First-principles data

crystal; symmetry; case; theory; theoretical band gap Eg [eV]; lab value
Na2RbPO4; I-42m; -; HSE06; 6.13; -
silver copper gallium selenide (AgCuGa2Se4); I-4; -; HSE06; 1.31; -
rubidium sodium gold antimonide (Rb2NaAu3Sb2); R-3m; -; HSE06; 1.41; -
InOCl; Pmmn; -; HSE06+D3; 4.08; -
Na3NbO4; I-43m; -; HSE06; 5.75; -
SiAsCl2; C2/m; -; HSE06; 2.94; -
natrite (Na2CO3); -; -; HSE06; 5.80; -
Li-Sr-Pd compound LiSr2Pd2; Immm; -; r²SCAN; 0.00; -
niobium gallium carbide (Nb2Ga7C); R-3m; -; r²SCAN; 0.00; -
Mo2WSe4S2; P3m1; -; DD-r2SCANH with spin-orbit coupling; 1.04; -
SrGaSnH; P3m1; -; r²SCAN; 0.76; -
CsGeBr2Cl; Cmcm; -; r2SCAN+rVV10; 2.59; -
Li2BeC2N4; I-42d; -; DD-r2SCANH; 7.23; -
HgAl2Te4; I-42m; -; DD-r2SCANH with spin-orbit coupling; 1.75; -
weberite Pb2Sb2O7; Ima2; -; G0W0 with spin-orbit coupling; 3.62; -
KNaAl2Te4; I422; -; HSE06; 2.23; -
TlBH4; P4/nmm; -; HSE06; 4.11; -
Ca(OH)F; P213; -; PBE0; 8.08; -
PbSbO2Cl; Cmcm; -; r2SCAN+rVV10; 2.29; -
titanium oxide (TiO2); Pmmn; -; r2SCAN+rVV10; 3.47; TiO2 (phase not stated): band gap 3.2 eV
lanthanum zinc antimonide (LaZnSb2); P4/nmm; -; r2SCAN+rVV10; 0.00; -
Ba15Be4O12Te7; P-3m1; -; HSE06; 1.55; -
CdZnSe2; R3m; start: r²SCAN; GW (G0W0 from r2SCAN); 2.01; CdZnSe2 (alloy, F-43m): band gap 2.1 eV (experimental value quoted from Adachi's 2009 compilation)
SnN2H2; I-42d; -; HSE06; 3.02; -
Li8SiO6; Cm; -; HSE06; 6.27; -
potassium hafnium telluride (K2HfTe3); P63/mcm; -; r2SCAN+rVV10; 0.55; -
InSeBr; R3m; -; r2SCAN+rVV10; 1.84; -
ZrO5Cl2; C2; -; GW (G0W0 from r2SCAN); 5.65; -
PbF2; P-62m; -; HSE06; 4.43; PbF2 (CaF2 type, Fm-3m): band gap 5.0 eV (approximate)
SnTl2Br2F4; C2/m; -; HSE06; 4.45; -
rubidium bromide (RbBr3); R-3m; -; DD-r2SCANH with spin-orbit coupling; 4.03; -
Ca-Y-Pt-Zn compound CaYPtZn; F-43m; -; PBEsol; 0.00; -